DFT results

hafnium zirconium titanium sulfide HfZrTi$_2$S$_8$ in Cmm2, No. 35 by GGA-PBE (remark: doubtful: the gap is so narrow that the bands may be crossed or inverted) -> theoretical band gap 0.14 eV
MnSe$_2$O$_6$ in P2$_1$/c, No. 14, uniaxial [001] strain of -1.5% by r2SCANh -> theoretical band gap 2.77 eV
gallium aluminum indium nitride Ga$_3$AlIn$_2$N$_6$ in P31m, No. 157, +3% uniaxial deformation along [1$\bar{1}$00], cell otherwise fixed by r²SCAN -> theoretical band gap 1.47 eV
SiWO$_5$ in I4mm, No. 107, P = 6 GPa by HSE06@PBE -> theoretical band gap 3.51 eV
Ta-Co-Al compound TaCo$_2$Al in P4/mmm, No. 123 by BLYP -> theoretical band gap 0.00 eV
2H-MoTe2 in P63/mmc by HSE06@PBE -> theoretical band gap 1.09 eV [measured: band gap = 1.0 eV (single crystal, resistivity versus temperature)]
hafnium tungsten silicide HfW$_2$Si$_6$ in C2/m, No. 12 by r²SCAN -> theoretical band gap 0.00 eV
beta-bismuth(I) iodide, biaxially strained by +1.2% in the (100) plane by r2SCAN+D3(BJ) -> theoretical band gap 0.82 eV [measured: BiI (C2/m): band gap = 0.12 eV (at 316 K, by angle-resolved photoemission, on a single crystal)]
ordered Ge$_{0.25}$Si$_{0.75}$O$_2$ in Cmmm, No. 65 by HSE06@PBE -> theoretical band gap 5.93 eV
ordered ZnSe$_{0.5}$Te$_{0.5}$ in P3m1, No. 156 by HSE06@PBE -> theoretical band gap 1.36 eV [measured: ZnSe0.5Te0.5 (alloy, F-43m): band gap = 2.3 eV]
H$_2$TeO$_4$ (metatelluric acid) in P2$_1$2$_1$2$_1$, No. 19, (001)-plane biaxial strain: -2.25%, cell clamped out of plane by SCAN -> theoretical band gap 2.23 eV
gold barium tin oxide Au$_2$BaSnO$_4$ in P$\bar{3}$m1, No. 164 by GGA-PBE -> theoretical band gap 0.00 eV
PdSeO3, sheet by GGA-PBE -> theoretical band gap 1.19 eV
yttrium gallium aluminum nitride Y$_2$GaAlN$_4$ in Cm, No. 8 by r²SCAN -> theoretical band gap 1.74 eV
Cs$_2$TeCl$_6$ (cesium hexachlorotellurate(IV)) in Fm$\bar{3}$m, No. 225, P = 1 GPa by HSEsol -> theoretical band gap 3.16 eV [measured: Cs2TeCl6 (Fm-3m) at ambient pressure: optical gap = 3.15 eV (powder, 300 K, UV-vis absorption)]
ordered Ga$_{0.5}$Al$_{0.5}$N in R3m, No. 160 by GW (G₀W₀@PBE) -> theoretical band gap 4.09 eV
monoclinic zirconium(IV) oxide, biaxially strained by +0.75% in the (001) plane by HSE06@PBE -> theoretical band gap 5.55 eV [measured: unstrained ZrO2 (monoclinic, P21/c): band gap = 5.83 eV (direct)]
ZnSiN$_2$ (zinc silicon nitride) in P3m1, No. 156, P = 1.5 GPa by GW (G₀W₀@PBE) -> theoretical band gap 1.80 eV
gold indium oxide AuInO$_2$ in R$\bar{3}$m, No. 166, -3% uniaxial deformation along [11$\bar{2}$0], cell otherwise fixed by SCAN -> theoretical band gap 0.00 eV
zirconium tantalum nitride ZrTaN$_2$ in R$\bar{3}$m, No. 166, P = 6 GPa by r²SCAN -> theoretical band gap 0.00 eV
lead magnesium iodide PbMgI$_4$ in R$\bar{3}$m, No. 166 by HSE06@PBE -> theoretical band gap 2.23 eV
PdNiIn3 in P3m1, +1.5% uniaxial strain along [11-20] by GGA-PBEsol -> theoretical band gap 0.00 eV
tin hafnium oxide SnHfO$_4$ in Cmmm, No. 65 by WC -> theoretical band gap 2.31 eV
zincblende gallium monophosphide in F$\bar{4}$3m, No. 216, biaxially strained by +0.8% in the (001) plane by HSE06@PBE -> theoretical band gap 2.17 eV [measured: unstrained GaP (F-43m): band gap = 2.26 eV (approximate)]